Calculated properties

AlAuSbCl (R3m), at 1.5 GPa | PET-OMat-S (machine-learned potential) | average volume per atom 24.3 Å^3/atom
NbHf3O8 (Pm-3m), +1.5% biaxial strain in the (001) plane | PET-OMat-S (machine-learned potential) | average volume per atom 11.1 Å^3/atom
ThGeSe (I4/mmm), -2.4% uniaxial strain along [100] | PBEsol | average volume per atom 23.1 Å^3/atom
α-Ga4GeO8 (C2/m) | MACE-MPA-0 (machine-learned potential) | average volume per atom 11.3 Å^3/atom [measured: volume = 10.84 Å³/atom (diffraction)]
CoCu3 (Pmm2) | PET-OMat-S (machine-learned potential) | average volume per atom 11.6 Å^3/atom
cubic perovskite TiLaO3 | MACE-MPA-0 (machine-learned potential) | average volume per atom 12.4 Å^3/atom [measured: volume = 12.05 Å³/atom (diffraction)]
ordered Sc0.5Ga0.5N (P4/mmm) | PET-OMat-S (machine-learned potential) | average volume per atom 10.8 Å^3/atom
Ba2FeNbO6 (P4/mmm), +0.8% biaxial strain in the (001) plane | PBEsol | average volume per atom 13.3 Å^3/atom
LiAgSb2F12 (R-3m), at 5 GPa | PET-MAD-S 1.6 (machine-learned potential) | average volume per atom 15.4 Å^3/atom
InAgNi (P3m1) | CHGNet 0.3.0 (machine-learned potential) | average volume per atom 16.7 Å^3/atom
SnSc2MgO6 (Imm2) | PBEsol | average volume per atom 11.9 Å^3/atom
NiCo2Fe (P4/mmm) | EAM (force field) | average volume per atom 11.2 Å^3/atom
ScVAs2 (R-3m), +0.8% biaxial strain in the (0001) plane | PBEsol | average volume per atom 17.9 Å^3/atom
HfZr2Nb2N5 (Cm), +1.5% uniaxial strain along [010] | PET-MAD-S 1.6 (machine-learned potential) | average volume per atom 11.7 Å^3/atom
PbSbAsO6 (P312) | PET-OMAD-S (machine-learned potential) | average volume per atom 13.9 Å^3/atom
ordered Sn0.2Ge0.2Si0.6 (R3m) | PBEsol | average volume per atom 23.2 Å^3/atom